Compound	Space group	System	Method	Remark	Result	measured
C₂H₅N₁₁O₂	P1̄	pressure: 3 GPa	LDA	doubtful	hole effective mass (harmonic mean over directions) 6.382 m_0	-
Mg₂Ni₃As	R3̄m	-	PET-OMat-S (machine-learned potential)	-	G_Hill 59.62 GPa; Young's modulus (Voigt–Reuss–Hill average) 152.7 GPa; elastic stiffness c11 193.7 GPa; elastic stiffness c12 70.15 GPa; elastic stiffness c13 71.36 GPa; elastic stiffness c33 236.9 GPa	-
Ba₂SrTi₃O₉	Cm	[001]–[100] shear strain: +4.5%	TPSS	doubtful	hole effective mass (harmonic mean over directions) 1.333 m_0	-
CeNiAlGa₃	Cmcm	-	HSE06	-	formation energy from the elements -0.59 eV atom⁻¹	-
TaTiW₂	P4₂/mmc	-	PET-OMat-S (machine-learned potential)	-	speed of sound (shear waves, polycrystal) 1.566 km/s; Debye temperature derived from elastic moduli 207.4 K	-
C₁₀H₈ClNO₂S	P1̄	-	LDA	doubtful	hole effective mass (harmonic mean over directions) 5.618 m_0	-
NbAl6	C2/m	+1.6% uniaxial strain along [001]	r2SCAN+SOC	-	density of states within about 0.2 eV of the Fermi energy 0.449 states/eV per atom	-
Ga₆C₃N₂	R3̄m	-	PBEsol	-	mean atomic volume 12.1 Å^3/atom	-
BiNbO4	I41/a	-	CHGNet 0.3.0 (machine-learned potential)	without LO-TO splitting	highest optical phonon frequency at Γ 691 1/cm	BiNbO4 (Pnna): highest zone-centre phonon 894 cm⁻¹ (powder, Raman scattering at room temperature)
ditantalum boride	I4/mcm	-	HSE06	-	mean atomic volume 13.6 Å^3/atom	volume 13.56 Å³/atom (diffraction)
Cr₃Pt₇	C2/m	-	PBEsol	-	magnetic moment 0.77 μB per atom	Cr0.3Pt0.7 (phase not stated): saturation moment per atom 0.52 μB (20 K, ordered alloy)
Y₃FeInS₇	P6₃	-	HSE06	-	calculated lowest direct band-gap energy E_dir 3.140 eV	-
Fe₆GaGe	P6̄m2	-3% isotropic strain within the (0001) plane	PET-OMat-S (machine-learned potential)	-	mean atomic volume 11.4 Å^3/atom	-
IBrCl2	P-1	-	r2SCAN+D4	-	hole effective mass (harmonic mean over directions) 2.186 m_0	-
TiMo₂S₂Se₄	P3m1	uniaxial strain ε = -2% along [11̄00]	MS-B86bl	-	density of states within about 0.2 eV of the Fermi energy 0.217 states/eV per atom	-
Ti₆Ga₂O	Fm3̄m	-	SG4	-	mean atomic volume 14.4 Å^3/atom	-
Cs2AuBi	Cmcm	+3% biaxial strain in the (001) plane, other dimensions held	HSE06	-	nearest-neighbor distance averaged over all atoms 3.266 Å; distance from bismuth to the closest atom in its first coordination shell 2.757 Å; d_max from Bi to its first coordination shell 2.757 Å	-
La2FeO4	Fmmm	-	SOGGA	-	density of states within about 0.4 eV of the Fermi energy 0.345 states/eV per atom; spin polarization ratio near the Fermi energy -50.66 %; maximum site-projected spin moment 2.880 μ_B	-
FeCu₃F₇	Cmmm	-	PBEsol	doubtful: the cells may be in different spin or electronic states, so their differences needn't come from the stated change	magnetic moment 0.55 μB per atom	-
C7H4Cl2O	P21	-1.5% biaxial strain in the (001) plane	rVV10	-	total energy per atom referenced to zero strain 0.228 meV atom⁻¹; half-trace of the in-plane stress tensor (compression negative) -0.242 GPa	-
NaSrTiNbO₆	F4̄3m	-	PBEsol	doubtful	hole effective mass (harmonic mean over directions) 1.389 m_0	-
ordered Sr₂Mg₀.₅Zn₀.₅Sb₂	Cm	+1.5% isotropic strain within the (001) plane	PBEsol	-	hole effective mass (harmonic mean over directions) 0.365 m_0; total energy per atom referenced to zero strain 2.679 meV atom⁻¹; half-trace of the in-plane stress tensor (compression negative) 0.893 GPa	-
Sn₃Si₄Ge₇	R3m	R3m ordered phase, 14% dissimilar pairs	LAK	-	energy difference ΔE with respect to the R3m arrangement having 29% dissimilar-atom pairs -1.204 meV atom⁻¹	-
Ta2Cr	I4/mmm	+1% uniaxial strain along [110], other dimensions held	MACE-MPA-0 (machine-learned potential)	-	total energy per atom referenced to zero strain 1.748 meV atom⁻¹; applied uniaxial stress (σ > 0 for tension) 3.493 GPa	-
Ta₂MoO₈	Cmm2	+1.6% isotropic strain within the (100) plane	r²SCAN	-	calculated lowest direct band-gap energy E_dir 1.841 eV	-
Hf₂AlC	P6₃/mmc	in the unit cell of Ta₂AlC	HSE06	-	density of states within about 0.2 eV of the Fermi energy 0.274 states/eV per atom; G_Hill 155.6 GPa; Young's modulus (Voigt–Reuss–Hill average) 387.2 GPa; elastic stiffness c11 458.2 GPa; elastic stiffness c12 138.7 GPa; elastic stiffness c13 163.1 GPa	-
Cr₃Sn	Pm3̄n	-	SOGGA	-	density of states within about 0.2 eV of the Fermi energy 0.954 states/eV per atom; G_Hill 102.5 GPa; Young's modulus (Voigt–Reuss–Hill average) 266.6 GPa; elastic stiffness c11 381.6 GPa; elastic stiffness c12 143.2 GPa; elastic stiffness c44 92.66 GPa	-
Zr4C2SO	R-3m	-	r²SCAN	-	calculated electronic band gap 0.00 eV	-
Cd5Hg2Te7	R3m	-	Stillinger-Weber (force field)	-	G_Hill 18.24 GPa; Young's modulus (Voigt–Reuss–Hill average) 47.88 GPa; elastic stiffness c11 69.08 GPa; elastic stiffness c12 30.51 GPa; elastic stiffness c13 28.06 GPa; elastic stiffness c33 71.41 GPa	-
C₁₀H₁₈	P2₁/c	pressure: 1 GPa	rVV10	doubtful: two programs disagree under rVV10	effective mass of electrons 1.92 m_0	-
CoWAs₂	P6₃/mmc	-	HSE06	-	elastic stiffness c33 334.1 GPa; elastic stiffness c44 163.5 GPa; Poisson's ratio νH in the Hill approximation 0.260; polycrystalline P-wave velocity 5.629 km/s; speed of sound (shear waves, polycrystal) 3.207 km/s; Debye temperature derived from elastic moduli 434.3 K	-
Ca₂Ir₄ZnGe₃	P4̄m2	-	HSE06	-	calculated electronic band gap 0.00 eV	-